| Crystal | Space group | Method | Computed band gap E$_{g}$ [eV] | observed |
|---|---|---|---|---|
| Mg$_{3}$Cr$_{4}$(PO$_{4}$)$_{6}$ | P$\bar{1}$, #2 | r2SCAN+U | 2.81 | - |
| HfAuZn$_{4}$ | P6/mmm, #191 | DFT (r2SCAN) | 0.00 | - |
| K2MnBr4Cl2 | C2/m | r2SCAN+U+rVV10 | 0.54 | - |
| C14H10N2O4S | P-1 | hybrid DFT (HSE06) | 3.04 | - |
| trititanium pentoxide (Ti$_{3}$O$_{5}$) | P1, #1 | hybrid DFT (HSE06) | 1.29 | Ti3O5 (C2/m): band gap 0.3 eV (single crystal, 295 K, onset of optical conductivity from polarized reflectivity) |
| PaAgSbN | P4/nmm, #129 | hybrid DFT (HSE06) | 0.00 | - |
| CuMn7(PO4)12 | P1 | hybrid DFT (HSE06) | 0.27 | - |
| Pt$_{2}$NiGe | Fmmm, #69 | DFT (r2SCAN) | 0.00 | - |
| TlMoH2Br8 | P-1 | r2SCAN+U+rVV10 | 0.16 | - |
| Na$_{2}$Cr$_{2}$AsS$_{6}$ | C2/m, #12 | DFT (r2SCAN) | 0.57 | - |
| WMoPt$_{2}$ | Pmm2, #25 | DFT (r2SCAN) | 0.00 | - |
| SrBe(OH)$_{4}$ | I4$_{1}$/acd, #142 | hybrid DFT (HSE06) | 6.18 | - |
| Ta2FeRu | Fm-3m | DFT (r2SCAN) | 0.00 | - |
| Ba3MgFe2O9 | P-3m1 | hybrid DFT (HSE06) | 0.00 | - |
| LiLaTiO4 | P4/nmm | hybrid DFT (HSE06) | 4.03 | - |
| Na$_{2}$TcF$_{6}$ | P$\bar{3}$m1, #164 | DFT (r2SCAN) | 2.75 | - |
| InTaOBr2Cl2 | C2 | hybrid DFT (HSE06) | 2.01 | - |
| BaNb4O6 | P4/mmm | hybrid DFT (HSE06) | 0.00 | - |
| Co$_{2}$MnO$_{6}$ | Cmce, #64 | hybrid DFT (HSE06) | 2.30 | - |
| yttrium scandium aluminum garnet (Y$_{3}$Sc$_{2}$Al$_{3}$O$_{12}$) | Ia$\bar{3}$d, #230 | hybrid DFT (HSE06) | 6.11 | band gap 6.0 eV (garnet, 298 K) |
| Rb$_{2}$NaNiBr$_{6}$ | R$\bar{3}$m, #166 | hybrid DFT (HSE06) | 0.00 | - |
| La$_{4}$Rh$_{2}$Ga | Cc, #9 | DFT (r2SCAN) | 0.00 | - |
| Ca$_{3}$PtGa$_{3}$Si$_{2}$ | P$\bar{6}$2m, #189 | DFT (r2SCAN) | 0.00 | - |
| KHg$_{2}$InSe$_{4}$ | I222, #23 | hybrid DFT (HSE06) | 2.10 | - |
| Ra$_{3}$Zr$_{2}$S$_{7}$ | I4/mmm, #139 | hybrid DFT (HSE06) | 1.37 | - |
| Sr$_{2}$ZrPd$_{3}$As$_{4}$ | P$\bar{4}$m2, #115 | DFT (r2SCAN) | 0.00 | - |
| Ba3LaNb3O12 | R3m | hybrid DFT (HSE06) | 4.24 | Ba3LaNb3O12 (R-3): band gap 4.07 eV (powder, diffuse reflectance onset) |
| Fr$_{2}$WF$_{6}$ | I4/mmm, #139 | hybrid DFT (HSE06) | 2.13 | - |
| Sr$_{2}$Sb$_{2}$O$_{2}$Se$_{3}$ | C2/m, #12 | hybrid DFT (HSE06) | 1.16 | Sr2Sb2O2Se3 (P21/c): optical gap 1.72 eV (at an unstated temperature, by diffuse reflectance, on a powder) |
| Sr4TiRuO8 | Cmmm | hybrid DFT (HSE06) | 1.62 | - |
| ScPuO$_{5}$ | C2/c, #15 | r2SCAN+U | 1.79 | - |
| CuPdRh2O6 | Cmmm | hybrid DFT (HSE06) | 0.00 | - |